Computed values

We ran rVV10 on HfTe [P4/nmm] (+2.4% biaxial strain in the (001) plane) and found that its mean density of states in a window of roughly ±0.2 eV centred on E$_F$ is 0.679 states/eV per atom, its mean Fermi speed is 2.976 10⁵ m/s, its energy relative to the unstrained structure is 17.28 meV atom⁻¹ and its average of the two in-plane principal stresses (tension taken as positive) is 4.356 GPa.
We ran MACE-MPA-0 (machine-learned potential) on SnTe3 [P4/mmm] and found that its atomic volume is 32.7 Å^3/atom.
When C6H14N8NiO2 [P21/c] (at 2 GPa) is calculated with rVV10, the atomic volume is 8.0 Å^3/atom. Experimentally, C6H14N8NiO2 (P21/c) at ambient pressure has a volume of 8.97 Å³/atom (100 K, diffraction).
We ran r²SCAN+rVV10 on Pt$_2$Ni$_9$Ge [P4/mmm, #123] and found that its magnetic moment is 0.51 μ_B/atom.